First-principles data

barium triselenide in Pc, monoclinic | DFT (r2SCAN) (remark: doubtful: it relaxed to a cell whose proportions differ from the given one's by over 8%) | bulk modulus K: 25 GPa
KAgBiCl$_6$ in C2, monoclinic | DFT (r2SCAN) | lattice parameter a: 7.201 Å | b: 11.68 Å | length of lattice vector c: 6.734 Å | mass density: 3.342 g cm⁻³ | average nearest-neighbor distance ⟨d$_{NN}$⟩: 2.597 Å | lattice parameter β (conventional cell): 93.99 degrees
Li$_2$In in I4/mmm, tetragonal, in the Mg$_2$In lattice | DFT (PBEsol) (remark: doubtful) | avg. Fermi velocity v$_F$: 8.983 10⁵ m/s
CaZrN$_2$ in R$\bar{3}$m, rhombohedral, P = 12 GPa | SevenNet-0 (machine-learned potential) | lowest zone-center optical phonon frequency (negative if imaginary): 151.3 cm⁻¹
K$_2$ZrWO$_6$ in Fm$\bar{3}$m, cubic | DFT (PBEsol) | static dielectric constant κ: 132.7
CsRb$_2$InBr$_4$ in P2/m, monoclinic, +3.6% [010] uniaxial strain, lateral dimensions fixed | DD-r²SCANH | theoretical direct band gap: 5.570 eV
CsMgAuSeS in C2/m, monoclinic | DFT (r2SCAN) | average electron effective mass: 0.44 mₑ
Mg$_2$PtCu in Fm$\bar{3}$m, cubic | SCAN+rVV10 | E$_{form}$: -0.64 eV/atom
AuYTe$_2$ in R3m, rhombohedral | DFT (LDA) | E$_{form}$: -0.66 eV/atom
AtBr$_3$ in Cmc2$_1$, orthorhombic | rVV10 | V/N: 35.4 Å3/atom
Li2PtO3 in C2/m, at 10 GPa | HSEsol | theoretical electronic band gap: 3.84 eV; vs expt.: Li2PtO3 (C2/m) at ambient pressure: band gap 2.3 eV (UV-visible reflectance)
Ca$_3$MgCu$_2$ in P4/mmm, tetragonal | r²SCAN+D3(BJ) | E$_{form}$: 0.00 eV/atom